Computed values

Calculations on a sheet of WMoS3Se (C2/m) (1 layer) with HSE06+D3(BJ) yield a theoretical band gap of 2.1 eV.

With HSE06, we obtain for WSiO4 (I-4m2) a theoretical band gap of 0.0 eV.

With B3LYP, we obtain for Li2SnS3 (Cc) a theoretical band gap of 3.5 eV. As measured, Li2SnS3 (monoclinic, C2/c) has a band gap of 2.38 eV.

With HISS, we obtain for the (010) Rb2AgCl7 surface (C2/m) (thickness t = 10.3 Å) a theoretical band gap of 2.2 eV.

With SCAN+rVV10, we obtain for a nanosheet of platinum disulphide (Pbca) (thickness 1 layer) a theoretical band gap of 2.3 eV. Experimentally, PtS2 (P-3m1) has an optical gap of 1.6 eV (nanostructure, 1 layer).

Calculations on the (001) facet of strontium molybdate(VI) (P2_1/c) (thickness t = 7.0 Å) with GGA-PBEsol yield a theoretical band gap of 3.9 eV.

Calculations on Ni7Ge2Si (I4/mmm) with HSE06 yield a theoretical band gap of 0.0 eV.

With HSE06, we obtain for the (100) Zr2TaGe2 surface (P4/mbm) (thickness t = 3.5 Å) a theoretical band gap of 0.0 eV.